Calculated properties

TaScBa2O6 (P4/mmm, No. 123), neutral Ba vacancy defect, 30-site supercell, all Δμ = 0 relative to the elemental phases by SevenNet-l3i5 (machine-learned potential) -> formation energy E_f 7.62 eV
Ga4Pt4Ca3 (I-42m, No. 121), neutral Ca vacancy defect (site 1 of 2), 33 atoms per supercell by r2SCAN -> average outward relaxation of the first-neighbor shell around the defect -0.086 Å, max. displacement of host atoms 0.242 Å
wurtzite ZnS, Se atom occupying a Zn lattice site, 1/18 substitution by HSE06 -> calculated max. energy gap near EF 2.377 eV, calculated highest occupied to lowest unoccupied eigenvalue gap 2.377 eV; vs expt.: undoped ZnS (P63mc): band gap 3.87 eV
Pd3ScYMg (I4/mmm, No. 139) by LDA -> density of states N(E) averaged over approximately EF ± 0.4 eV 0.514 states/eV per atom, MgSc2Pd3–MgY2Pd3 mixing energy (P4/mmm endmembers as reference) 19.26 meV atom⁻¹
ordered Zr0.5Ti1.5N (Amm2, No. 38), neutral N vacancy defect (next to 5 Ti and 1 Zr), 24 atoms per supercell by r2SCAN -> average outward relaxation of the first-neighbor shell around the defect 0.047 Å, max. displacement of host atoms 0.098 Å
(100)-oriented LaBa3O4 surface (I4/mmm, No. 139), 5.4 Å thick film by HSE06 -> E_vac − EF 2.61 eV
(100)-oriented TiAg2MgSe4 surface (I-4, No. 82), 8.9 Å thick film by HISS -> ionization energy 6.81 eV
Zn4Mg3S7 (Cm, No. 8), neutral Zn vacancy defect (site 3 of 4), 42-site supercell, all Δμ = 0 relative to the elemental phases by PET-OMat-S (machine-learned potential) -> formation energy E_f 4.12 eV
ULi2Br6 (P-31c, No. 163), sheet, 2-layer by rVV10+SOC (remark: not the ground state) -> conduction band minimum below the vacuum level 5.35 eV
Al2GaIn2Sb5 (I-4m2, No. 119) by PET-OMAD-S+D3(BJ) (machine-learned potential) -> lowest q = 0 optical phonon frequency ν_opt (minus sign if imaginary) 38.26 cm-1
(11-20)-oriented In2MgAs2 surface (P63/mmc, No. 194), 8.1 Å thick film by r2SCAN -> conduction band minimum below the vacuum level 4.08 eV
(100)-oriented BiSr4Br5 surface (C2/m, No. 12), 9.2 Å thick film by MGGAC -> conduction band minimum below the vacuum level 1.53 eV
Al4Cu2Ir (Cmmm, No. 65) by r2SCAN -> density of states N(E) averaged over approximately EF ± 0.4 eV 0.210 states/eV per atom
HfGeO4 (P-421m), (100) surface, 11.6 Å film by LDA (remark: doubtful: it includes the strain energy of another functional's geometry) -> surface energy 1.46 J/m²
Mg5MnPt6 (Immm), neutral Pt-on-Mg antisite (site 3 of 3), 24-atom cell by r2SCAN -> average outward relaxation of the first-neighbor shell around the defect -0.010 Å, max. displacement of host atoms 0.103 Å
WMoS3Se (C2/m), sheet, 1 layer by SCAN+rVV10 (remark: doubtful) -> conduction band minimum below the vacuum level 3.95 eV
Sr2Pd5P2 (P4/mmm), neutral Pd vacancy (12-fold site), 36-atom cell by r2SCAN -> density of states N(E) averaged over approximately EF ± 0.4 eV 0.366 states/eV per atom
(010)-oriented RuTiZr2N4 surface (P21/m, No. 11), 4.8 Å thick film by HSE06 -> calculated band gap Eg 0.00 eV
Ti2Si2MoC5 (P3m1), Mg substituting for Ti (site 1 of 2), 1 in 8 by r2SCAN -> substitution energy E_sub 2.28 eV
(100)-oriented WCaO4 surface (I41/amd, No. 141), 3.7 Å thick film by HISS -> calculated band gap Eg 6.94 eV
Al3Pt2, (11-20) film, approx. thickness 8 Å, Ge instead of the outermost Al by r2SCAN -> density of states N(E) averaged over approximately EF ± 0.2 eV 0.325 states/eV per atom
ZrRhAl5 (P4/mmm), neutral Rh interstitial, 28-atom cell by PBEsol -> density of states N(E) averaged over approximately EF ± 0.4 eV 0.313 states/eV per atom
TiB2 (P-3m1, No. 164) by HISS -> density of states N(E) averaged over approximately EF ± 0.4 eV 0.101 states/eV per atom
CuMg2As2O8 (P-1, No. 2) by mTASK -> calculated highest occupied to lowest unoccupied eigenvalue gap 1.994 eV